Computed values

Q: What does r²SCAN give for TiTaN3 (space group #62)?
A: The calculated band gap is 0.0 eV.

Q: What does r²SCAN+rVV10 give for Ir2Si3Te3 (space group #148)?
A: The net moment is 0.0 μB per atom.

Q: What does rev-vdW-DF2 give for S (space group I4mm)?
A: The density is 1.69 g/cm³ and the energy above competing phases is 45 meV/atom.
As measured, S (rhombic α, Fddd) has a density of 2.07 g/cm³ (293 K).

Task: estimate the r²SCAN result for LiBe4P3 (space group #119).
Answer: shear modulus 37 GPa and Young's modulus 92 GPa

Q: What does the learned potential PET-OMATPES, at its own relaxed structure and not DFT's give for NiN2O6 (space group #147)?
A: The volume in a learned potential, at its own relaxed structure is 10.30 Å³ per atom, the formation energy in a learned potential, at its own relaxed structures is -0.425 eV per atom and the energy above rivals in a learned potential, at its own relaxed structures is -72 meV per atom.
Experiment gives NiN2O6 (phase not stated) a formation enthalpy of -99.2 kcal/mol, or -0.478 eV/atom (298 K). Experiment gives NiN2O6 (Pa-3) a volume of 10.85 Å³/atom (diffraction).

Task: estimate the r²SCAN result for Ga2TaO5 (space group Cc) (no spin).
Answer: density 7.05 g/cm³ and cohesive energy 5.90 eV/atom

Task: estimate the r²SCAN result for Fe3PdAl4 (space group #139) (remark: the magnetic order is undecided).
Answer: largest atomic moment 2.32 μB, magnetisation 0.27 T, size of the spin polarisation at Fermi level 68 % and lead of parallel spins over the best other order -143.3 meV per magnetic atom

Q: What does r²SCAN+rVV10 give for Zn3Bi (space group #147)?
A: The energy of formation is 0.1 eV per atom.

Task: estimate the r²SCAN result for Mn3Zn2Ge5 (space group Cmcm) (remark: the magnetic order is undecided).
Answer: largest atomic moment 3.84 μB, magnetisation 0.44 T, size of the spin polarisation at Fermi level 5 % and lead of parallel spins over the best other order -1 meV per magnetic atom

Task: estimate the r²SCAN result for GeRu2O6 (space group #13).
Answer: volume 10 Å³ per atom

Task: estimate the r²SCAN+rVV10 result for Nb2SeO6 (space group #4).
Answer: volume 14 Å³ per atom

Q: What does r²SCAN give for GdTaN2 (space group #194)?
A: The volume is 12 Å³ per atom.

Task: estimate the r²SCAN+U result for V8O9 (space group #167).
Answer: shear modulus 101 GPa and Young's modulus 254 GPa

Task: estimate the r²SCAN+U result for LiMnRhO4 (space group #91).
Answer: calculated band gap 1.3 eV

Task: estimate the r²SCAN result for Ba5P2F4 (space group P3m1).
Answer: energy of formation -2.7 eV per atom

Q: What does r²SCAN+rVV10 give for RbCuS (space group #63)?
A: The net moment is 0.0 μB per atom.